We ran HSE06 hybrid DFT on 1T-CrTe₂ and found that its magnetic moment is 0.89 μB/atom. In experiments on it, the saturation moment per atom is 0.7 μB (magnetisation).
When Au₄Co₃CuIn₄ (P2/m, No. 10) is calculated with r2SCAN meta-GGA, the magnetic moment is 0.37 μB/atom.
We ran HISS on Co₇IrNi₂ (C2/m, No. 12) and found that its magnetic moment is 1.66 μB/atom.
We ran LAK on NiO₈Re₂ (P-3m1, No. 164) and found that its magnetic moment is 0.18 μB/atom.
We ran r2SCAN meta-GGA on rhombohedral CrCl3 (R-3) and found that its magnetic moment is 0.75 μB/atom. As measured, it has a saturation moment per atom of 0.75 μB (rhombohedral low-temperature phase, in a saturating field, 2 K, magnetization).
When Ca₂CoCu₂O₂S₂ (I4/mmm, No. 139) is calculated with DFT-LDA (remark: doubtful), the magnetic moment is 0.19 μB/atom.
We ran r2SCAN meta-GGA on O₄RuTa(110) (I4₁md, No. 109) (4.8 Å film) and found that its magnetic moment is 0.17 μB/atom.
We ran DFT (PBEsol) on the (110) surface of TiFeIrGa (F-43m) (4.2 Å film) and found that its magnetic moment is 0.29 μB/atom.